DFT results

tetragonal ZrIn2 (space group I4_1/amd, tetragonal)
functional: DFT (r2SCAN)
formation energy: -0.40 eV/atom
measured: formation enthalpy -114.6 kJ/mol (298 K, drop solution calorimetry in liquid aluminium)

tetragonal ordered Mg0.5Zn0.5BeS2 (space group I-4, tetragonal)
functional: r2SCAN+rVV10
formation energy: -1.24 eV/atom

monoclinic LaTaO4 (space group C2/c, monoclinic)
functional: HSEsol
formation energy: -3.43 eV/atom

CdZnSeS (space group R3m)
functional: hybrid DFT (HSE06)
formation energy: -0.79 eV/atom

RbBaSb (space group Pnma)
functional: DFT (r2SCAN)
formation energy: -0.99 eV/atom

cubic K4Tl4Al6Si6O24ClF (space group P23, cubic)
functional: DFT (r2SCAN)
formation energy: -2.77 eV/atom

rhombohedral BaGeF6 (space group R-3m, rhombohedral)
functional: r2SCAN+rVV10
formation energy: -3.42 eV/atom

Heusler Fe2TiSb
functional: DFT (r2SCAN)
formation energy: -0.15 eV/atom

Tm7S9 (space group R-3)
functional: DFT (r2SCAN)
formation energy: -2.34 eV/atom

tetragonal CsNi2P2 (space group I4/mmm, tetragonal)
functional: DFT (r2SCAN)
formation energy: -0.58 eV/atom

trigonal ordered Mg2Sn0.5Ge0.5S3 (space group P-3m1, trigonal)
functional: HSE06+D3
formation energy: -1.20 eV/atom

cubic MoSI (space group F-43m, cubic)
functional: DFT (r2SCAN)
formation energy: -0.73 eV/atom

hexagonal W7Te6S8 (space group P-6, hexagonal)
functional: r2SCAN+rVV10
formation energy: -0.54 eV/atom

monoclinic Co4Mn5O10 (space group Cc, monoclinic)
functional: r2SCAN+U
formation energy: -1.63 eV/atom

Ag2CdSiTe3S (space group Cm)
functional: r2SCAN+rVV10
formation energy: -0.26 eV/atom

LiBeSb (space group R3m)
functional: r2SCAN+rVV10
formation energy: -0.33 eV/atom